DFT results

| Formula | Symmetry | Case | Method | Remark | Result | experiment |
|---|---|---|---|---|---|---|
| argutite (GeO2) | - | - | r2SCAN+rVV10 | - | net magnetic moment μ 0.00 μB/atom | - |
| orthorhombic Al5NiTaTi | #25 | - | DFT (r2SCAN) | - | bulk modulus K 140 GPa | - |
| orthorhombic SnPr2Sb4 | #71 | - | DFT (r2SCAN) | 4f moments left out | net magnetic moment μ 0.00 μB/atom | - |
| KBaCeSbO6 | F-43m | - | hybrid DFT (HSE06) | - | ω_max(Γ) in HSE06 without LO-TO splitting 782 cm^-1; band strength A of the most intense infrared absorption with the HSE06 hybrid functional 4686 km/mol per formula unit; total IR intensity per unit volume (HSE06) 70.78 km/mol per Å³; relative contribution of the most intense peak to the total infrared intensity at the HSE06 level 45 %; HSE06 frequency of the most intense IR mode 580 cm^-1 | - |
| trigonal HfCs2F6 | #164 | - | r2SCAN0 | - | clamped-ion dielectric permittivity ε(∞) 2.14; frequency of the lowest Γ-point optical mode 56 cm^-1; wavenumber of the highest vibrational mode at the Brillouin zone center with TO–LO splitting 595 cm^-1 | - |
| BaBi3O | P-3m1 | - | a learned potential, on a structure that the potential relaxed and DFT didn't | - | volume after relaxation with a machine-learning interatomic potential instead of DFT 32.09 Å3/atom; energy of formation ΔEf from a machine-learned interatomic potential at the geometry optimized with that potential rather than DFT -1.044 eV per atom; ΔE_MLIP vs. competing phases (MLIP-relaxed, not DFT-relaxed) 105 meV/atom | - |
| rhombohedral Ta3HfO6 | #148 | - | hybrid DFT (HSE06) | - | calculated Eg 2.07 eV | - |
| hexagonal AlBe6Sr4Si | #187 | - | r2SCAN+rVV10 | - | volume per atom 22.2 Å3/atom | - |
| tetragonal Al3Pd4Mg | #139 | - | r2SCAN, for the best-conducting or the mean polarisation | above a zero of ε1 at 2.60 eV that is too damped to count | lowest plasmon excitation energy (polarization-averaged or polarized along the best-conducting direction) 16.80 eV | - |
| tetragonal In2Ba3O6 | #139 | - | hybrid DFT (HSE06) | - | volume per atom 17.3 Å3/atom | volume 17.33 Å³/atom (diffraction) |
| LiI | P4/nmm | - | r2SCAN+D4 | - | frequency of the lowest Γ-point optical mode 69 cm^-1; wavenumber of the highest vibrational mode at the Brillouin zone center with TO–LO splitting 334 cm^-1; smallest principal static dielectric constant 4.00 | - |
| BiCuTe | Pnma | - | HSE06, intrinsic part, bands filled at 300 K | - | σSH (HSE06) 150 ħ/e S/cm; σSH (HSE06, spin ∥ spin current) 33 ħ/e S/cm | - |
| orthorhombic BiRhSm | #62 | - | DFT (r2SCAN) | 4f levels left out | calculated Eg 0.00 eV | - |
| CoNi3P8 | R-3 | - | DFT-PBEsol | - | ωln 27.9 meV; clean-limit London penetration depth 65 nm; intrinsic coherence length ξ0 482 nm; λep⟨(ħω)²⟩ 510 meV² | - |
| trigonal GeSbTe | #156 | - | hybrid DFT (HSE06) | - | calculated direct gap Eg^dir 0.64 eV | - |
| orthorhombic RuTcY | #46 | spin-orbit: if heavy | linear response in r2SCAN | - | dimensionless e-ph coupling constant 1.01 | - |
| Rb2BeSnTe4 | C2/c | - | hybrid DFT (HSE06) | - | calculated direct gap Eg^dir 1.12 eV | - |
| monoclinic ordered Sn0.125Ge0.875B3 | #8 | - | hybrid DFT (HSE06) | - | formation energy from the elements 0.02 eV per atom | - |
| cubic Rh4Bi4O13 | #216 | - | Meep, on r2SCAN | - | WGP extinction ratio at 248 nm 47.4 dB; transmission of the wire grid at 248 nm 41 % | - |
| tetragonal In3AuPd2Ti3Li2 | #119 | - | DFT (r2SCAN) | - | calculated Eg 0.57 eV | - |
| trigonal CsSbP2S6 | #143 | - | an independent-particle absorption spectrum (r2SCAN+rVV10, shifted to HSE06's gap) | - | long-wavelength birefringence in the independent-particle approximation 0.253; spread in the absorption edge across light polarizations 0.00 eV; independent-particle refractive index in the long-wavelength limit 2.36; independent-particle electronic dielectric constant 5.55; calculated optical absorption edge minus bandgap 0.45 eV | - |
| orthorhombic Ti6ZnN4 | #63 | - | linear response in r2SCAN | - | dimensionless e-ph coupling constant 0.40 | - |
| cubic FeTaAs | #216 | (110) face, non-spin-polarized | DFT (r2SCAN) | - | workfunction 4.10 eV | - |
| orthorhombic CdMg2Te3 | #44 | (100) face | r2SCAN+rVV10 | - | surface formation energy 0.44 J m⁻² | - |